DFT results

Task: estimate the r²SCAN result for the (101) surface of Pd5AuTe in P4/mmm.
Answer: workfunction 4.68 eV

Q: What does r²SCAN+rVV10 give for the (010) surface of K2Zn3Se4 in Ibam?
A: The surface energy per unit area is 0.45 J/m².

Task: estimate the r²SCAN+rVV10 result for BiScS3 in R3c.
Answer: volumetric mass density 4.91 g/cm³, ΔE vs. competing phases 41 meV/atom and cohesive energy Ec 4.49 eV atom⁻¹

Task: estimate the HSE result for CaPr2Te4 in I-42d (remark: 4f levels left out).
Answer: calculated Eg (direct) 1.74 eV and calculated Eg^SOC 1.44 eV

Task: estimate the r²SCAN result for Ba4Nb2O9 in P63/m.
Answer: magnetic moment per atom 0.00 μ_B/atom

In the lab, K2O2 (Cmce) shows a density of 2.4 g/cm³.
Task: estimate the r²SCAN result for K2O2 (potassium peroxide) in Cmce.
Answer: volumetric mass density 2.44 g/cm³, ΔE vs. competing phases -92 meV/atom and cohesive energy Ec 3.02 eV atom⁻¹

Task: estimate the r²SCAN result for AgZnInTe3 in Cm.
Answer: V/N 32.2 A^3/atom

Task: estimate the HSEsol result for Mg8Hg3RuS12 in P1.
Answer: largest atomic magnetic moment 2.55 μB and spontaneous magnetization 0.00 T

Q: What does HSE give for Sr17Cu18ZnP18 in C2?
A: The magnetic moment per atom is 0.00 μ_B/atom.

Q: What does r²SCAN give for CuCd2AlSeS3 in Cm?
A: The calculated Eg (direct) is 1.25 eV.

Q: What does RPBE give for the (01-15) surface of ZrTa2C2 in R-3m (slab: large)?
A: The ΔE_H (RPBE) is -1.23 eV, the ΔE_N (RPBE) is -2.29 eV and the hydrogen adsorption energy minus nitrogen adsorption energy calculated with the RPBE functional is 1.064 eV.

Experimentally, Ba2MnMoO6 (Fm-3m) has a volume of 13.69 Å³/atom (diffraction).
Task: estimate the r²SCAN+U result for double perovskite Ba2MnMoO6 in Fm-3m.
Answer: V/N 13.8 A^3/atom